{"formula": "tetragonal CsTlSe", "sg": "P4/nmm", "xc": "DFT (r2SCAN)", "remark": "doubtful", "hole conductivity effective mass (directional harmonic mean) [m_e]": 1.450}
{"formula": "monoclinic YScAl₄N₆", "sg": "Pm", "case": "uniaxial [001] strain of +1.2%", "xc": "DFT (PBEsol)", "calculated minimum direct energy gap [eV]": 1.209}
{"formula": "tetragonal Ni₂AuIn", "sg": "P4/mmm", "case": "(100) plane strained biaxially by +0.75%", "xc": "MACE-MPA-0 (machine-learned potential)", "strain energy E_s [meV atom⁻¹]": 0.929, "direction-averaged in-plane stress σ_ip (positive for tension) [GPa]": 1.319}
{"formula": "trigonal NaCu₂LaAs₂", "sg": "P3̄m1", "xc": "PET-OMAD-S (machine-learned potential)", "ΔE_f [eV atom⁻¹]": -0.66}
{"formula": "orthorhombic triiron boride", "sg": "Pnma", "case": "(010) plane strained biaxially by +1%", "xc": "hybrid DFT (HSE06)", "magnetic moment [Bohr magnetons per atom]": 1.91}
{"formula": "Mg4Zn4S7Se", "sg": "P3m1", "case": "+1.5% biaxial strain in the (10-10) plane", "xc": "hybrid DFT (HSE06)", "calculated energy gap [eV]": 2.93}
{"formula": "Pt2CuAl4", "sg": "R-3m", "xc": "SevenNet-0 (machine-learned potential)", "lowest zone-center optical phonon frequency (negative if imaginary) [1/cm]": 51.00}
{"formula": "tetragonal Mg₂SSe", "sg": "I4₁/amd", "xc": "DFT (r2SCAN)", "volume per atom [Å3/atom]": 19.0}
{"formula": "orthorhombic Ca₂FeRu₃Si₂P₂", "sg": "Ima2", "xc": "DFT (PBEsol)", "calculated energy gap [eV]": 0.00}
{"formula": "Mn2Fe2Ni3", "sg": "R3m", "case": "at 10 GPa", "xc": "DFT (PBEsol)", "volume per atom [Å3/atom]": 9.9}
{"formula": "orthorhombic CdZnTe₂", "sg": "Pna2₁", "xc": "PET-OMat-S (machine-learned potential)", "volume per atom [Å3/atom]": 32.8}
{"formula": "Ba2SiGeTe6", "sg": "P-1", "case": "P-1 order with 100% unlike pairs", "xc": "DFT (PBEsol)", "CBM effective mass [m_e]": 0.37}
{"formula": "monoclinic Na₄MgSi₂Se₆", "sg": "C2", "xc": "LAK", "calculated minimum direct energy gap [eV]": 3.632, "observed": "band gap = 2.85 eV (UV-vis-NIR diffuse reflectance)"}
{"formula": "hexagonal ZrAu₂Al", "sg": "P6₃/mmc", "xc": "DFT (r2SCAN)", "ΔE_f [eV atom⁻¹]": -0.61}
{"formula": "CsHF2", "sg": "P63/mmc", "xc": "DFT (PBEsol)", "volume per atom [Å3/atom]": 22.9}
{"formula": "trigonal Zr₃VIn₂C₂", "sg": "P3m1", "xc": "DFT (r2SCAN)", "elastic tensor component C33 [GPa]": 241.3, "elastic tensor component C44 [GPa]": 84.49, "Poisson's ratio from the Hill-averaged bulk and shear moduli": 0.217, "longitudinal wave velocity of the polycrystalline aggregate [km s⁻¹]": 5.961, "polycrystalline shear wave velocity [km s⁻¹]": 3.584, "elastic Debye temperature θ_D [K]": 457.8}